Calculated properties

monoclinic GaNbO4 (space group No. 12) by DFT-PBEsol → calculated electronic band gap 3.6 eV
In3Al2GaSe6, sheet by DFT-HSE06 → calculated electronic band gap 2.7 eV
orthorhombic CsNaK2Cl4 (space group No. 38) by rSCAN → calculated electronic band gap 4.4 eV
CaPd2Ge2 (space group I4/mmm), (100) surface, 4.4 Å film by DFT-r2SCAN → calculated electronic band gap 0.0 eV; vs measured: bulk CaPd2Ge2 (I4/mmm): band gap 0 eV (a metal, no gap)
monoclinic In2Al2SbPAs2 (space group No. 6) by HSE06@PBE → calculated electronic band gap 0.8 eV
cubic ordered Sc0.75Al0.25N (space group No. 215) by r2SCANh → calculated electronic band gap 3.8 eV
(010) orthorhombic ordered Hf0.25Zr0.75O2 surface (space group No. 71), slab thickness = 6.9 Å by DFT-PBEsol → calculated electronic band gap 3.8 eV
(10-10) wurtzite MgO surface, slab thickness = 5.7 Å by LAK → calculated electronic band gap 3.4 eV; vs measured: bulk MgO (phase not stated): band gap 7.8 eV (bulk value, approximate)